KSr2Ca2Ta3S12 [I-42d] was studied in r²SCAN with independent particles and HSE06's gap, at long wavelengths, where its long-wavelength birefringence in the independent-particle approximation equals 0.038 and its independent-particle refractive index in the long-wavelength limit equals 2.16.
In the lab, Cs2SnCl6 (Fm-3m) shows a refractive index of 1.672 (powder, at 589 nm, grain immersion in white light). vacancy-ordered double perovskite cesium chlorostannate was studied in r²SCAN+rVV10 with independent particles and HSE06's gap, at long wavelengths, where its long-wavelength birefringence in the independent-particle approximation equals 0.000 and its independent-particle refractive index in the long-wavelength limit equals 1.75.